DFT results

Hf$_{3}$ZrMn$_{2}$ (#123)
functional: r2SCAN
resistivity times mean free path along worst axis: 31.0 ×10⁻¹⁶ Ω m²

Co$_{4}$RhIr (#216)
functional: r2SCAN
site moments (Co): 2.11 μB
site moments (Rh): 0.89 μB
site moments (Ir): 0.87 μB

ZrRhIrPt (#47)
functional: r2SCAN
remark: metallic, and in good metals electrons carry most of the heat
bulk over shear modulus: 1.76
longitudinal sound speed: 5.39 km/s
transverse sound speed: 3.07 km/s
mean sound speed: 3.41 km/s
Debye temperature: 406 K
minimum lattice thermal conductivity: 1.0 W/(m K)

Sr$_{3}$CoScO$_{6}$ (#167)
functional: r²SCAN + spin-orbit coupling
r2SCAN gap with the coupling: 2.40 eV

SrY$_{5}$Ag$_{6}$ (#65)
functional: r2SCAN
reflectance (450 nm): 37 %
reflectance (550 nm): 34 %
reflectance (633 nm): 52 %
reflectance (650 nm): 56 %

Ag$_{2}$ZnSiTe$_{4}$ (#121)
functional: r²SCAN+rVV10
bulk modulus: 50 GPa

Sr$_{2}$Au$_{3}$InGa$_{4}$ (#115)
functional: r2SCAN
mean Bader basin volume (Sr): 19.2 Å³
mean Bader basin volume (Au): 28.0 Å³
mean Bader basin volume (In): 23.2 Å³
mean Bader basin volume (Ga): 18.3 Å³

PdCu (R-3m)
functional: r2SCAN
energy of formation: -0.09 eV/atom
experiment: PdCu (Pm-3m): formation enthalpy -25.3 kJ/mol

Ce$_{6}$CO$_{5}$ (#12)
functional: r2SCAN
mean Bader charge (Ce): 1.54 e
mean Bader charge (C): -2.02 e
mean Bader charge (O): -1.44 e

BaSrGaAl (#38)
functional: r2SCAN
interband ε2 (0.5 eV): 29
interband ε2 (0.75 eV): 19
interband ε2 (1 eV): 14
interband ε2 (1.25 eV): 18
interband ε2 (1.5 eV): 15
interband ε2 (2 eV): 10

MgFeInO$_{4}$ (#74)
functional: r²SCAN+U shifted to the HSE06 gap
refractive index at long wavelengths: 1.95
electronic permittivity: 3.80
refractive index at 589 nm: 2.00
birefringence at long wavelengths: 0.029
birefringence at 589 nm: 0.032
Abbe number: 24

TlMn$_{2}$SnO$_{6}$ (#1)
functional: r²SCAN+U
net moment: 0.00 μB/atom

Ba$_{4}$Al$_{3}$Sn (#25)
functional: r2SCAN
states at the Fermi level: 0.56 per eV per atom

filled skutterudite NdOs$_{4}$As$_{12}$
functional: r2SCAN
remark: 4f levels left out
calculated band gap with spin-orbit coupling: 0.00 eV
experiment: band gap 0 eV (filled skutterudite, a metal, no gap)

Rb2CeYSe4 (P2/m)
functional: r²SCAN+rVV10
electrons per atom (filled shells, Rb 4p): 6.0
band centre from the valence band top (filled shells, Rb 4p): -11.78 eV
electrons per atom (filled shells, Ce 5d): 1.7
electrons per atom (filled shells, Ce 4f): 1.2
band centre from the valence band top (filled shells, Ce 4f): -0.25 eV
electrons per atom (filled shells, Y 4d): 1.7

EuBeH$_{4}$ (#62), 151Eu Mössbauer spectrum
functional: r2SCAN
isomer shift against EuF3 (Eu): -12.1 mm/s
quadrupole coupling (Eu): -4.94 mm/s
field gradient Vzz (Eu): -3.93 ×10²¹ V/m²
field gradient's asymmetry (Eu): 0.60